Calculated properties

DFT-PBEsol predicts that Au3AgIn3Sb2 in C2221 has a N(E) within ~0.4 eV of EF of 0.348 states/eV per atom.
MS-PBEl predicts that GdTiO3 in P63/mmc (remark: doubtful: it includes the strain energy of another functional's geometry) has a formation energy from the elements of -3.1 eV per atom.
HSE06+D3(BJ) gives C₁₀H₆Cl₂N₂O₄ in P1̄ (-1% biaxial strain in the (001) plane) a computed energy band gap of 2.4 eV.
DFT (r2SCAN) gives In2Al3N4P in I-4m2 a theoretical density of 4.823 g/cm3, an average nearest-neighbor distance of 2.038 Å, an a-axis lattice constant of 3.410 Å, a lattice constant c of 23.55 Å and an average nearest-neighbor distance at the 2-coordinate In site of 2.168 Å.
DFT-PBEsol gives CrCo₂Ge in P4/mmm (at 2 GPa) a volume strain εV of -0.871 %.
hybrid DFT (HSE06) predicts that CaMnZnF₆ in P312 has a theoretical density of 3.686 g/cm3, an average nearest-neighbor distance of 2.087 Å, an a-axis lattice constant of 5.407 Å, a lattice constant c of 4.882 Å and an average nearest-neighbor distance at the 6-coordinate Ca site of 2.300 Å.
hybrid DFT (HSE06) gives Cs₂PdCdBr₆ in I4/mmm (remark: doubtful: two programs disagree under PBEsol) a lattice constant c of 11.83 Å.
Experiment gives unstrained CuMoO4 (P-1) a volume of 11.13 Å³/atom (diffraction). MACE-MPA-0 (machine-learned potential) gives CuMoO₄-III in P1̄ (+2% biaxial strain in the (001) plane) a volume of 12 Å³ per atom.
SCAN gives LuCo in Cmcm (remark: doubtful: it includes the strain energy of another functional's geometry) a formation energy from the elements of -0.2 eV per atom.
DFT-PBEsol gives SrCd₂YTe₄ in Imma (Imma order with 62% unlike pairs) a N(E) within ~0.4 eV of EF of 0.399 states/eV per atom, a maximum zone-centre phonon frequency ω_max of the modelled cell of 161.9 cm-1 and a relative energy E_rel (reference: P2/m ordering) of -15.38 meV atom⁻¹.
DFT (r2SCAN) gives K6ZnCdH10 in I-42m (+2% biaxial strain in the (001) plane) a volume of 18 Å³ per atom.
hybrid DFT (HSE06) gives FeIrNi6 in P4/mmm a N(E) within ~0.2 eV of EF of 0.369 states/eV per atom, a spin polarisation of the electronic states near the Fermi level of -59.67 % and a largest atomic spin magnetic moment of 3.543 μB.
DFT (r2SCAN) predicts that PtCu₅Al₄ in P3m1 (-1.2% biaxial strain in the (0001) plane) has an elastic strain energy of 3.581 meV atom⁻¹ and an avg. in-plane stress (+ = tension) of -3.563 GPa.
M11 gives PbSnMgTe₃ in C2/c (C2 order with 71% unlike pairs) (remark: doubtful: a label or description may not fit the structure that was computed) a 50th-percentile optical transition energy of 6.795 eV.
hybrid DFT (HSE06) predicts that MnAl₂TiO₆ in R3 (+0.5% biaxial strain in the (0001) plane) (remark: not the ground state) has an ε⊥ (normal to the (0001) plane) of -0.333 %.
DFT (r2SCAN) gives FeGaZn in Pmmm (remark: doubtful) a volume of 16 Å³ per atom.
DFT-PBEsol predicts that Cr₃FeCo₄ in I4/mmm (remark: doubtful) has a formation energy from the elements of 0.0 eV per atom.
DFT-PBEsol gives Zr₃PtNiCuAl₃ in P6̄ a computed energy band gap of 0.0 eV.
hybrid DFT (HSE06) predicts that MgBi₂O₄ in C2/m has a theoretical density of 8.199 g/cm3, an average nearest-neighbor distance of 2.142 Å, an a-axis lattice constant of 11.64 Å, a unit cell dimension b of 3.266 Å, a lattice constant c of 6.553 Å and a conventional unit-cell parameter β of 124.6 °.
SOGGA11-X gives CdZn3S2Se2 in Cmm2 a computed energy band gap of 4.3 eV.
DFT-PBEsol predicts that V₆Ni₃Pt in Amm2 (at 8 GPa) has a volume of 12 Å³ per atom.
hybrid DFT (HSE06) gives Co4Ga in I4/m (no spin) (remark: doubtful: it includes the strain energy of another functional's geometry) an E − E(FM start) of 980.4 meV per Co atom.
MACE-MPA-0 (machine-learned potential) gives Ti₂Co₃Al in P4/mmm (remark: without LO-TO splitting) an ω_max(Γ) of 354 cm-1.
DFT-PBEsol gives ZrWCrC in P6̄m2 an a-axis lattice constant of 2.931 Å, a lattice constant c of 14.38 Å, a theoretical density of 10.53 g/cm3 and an average nearest-neighbor distance of 2.249 Å.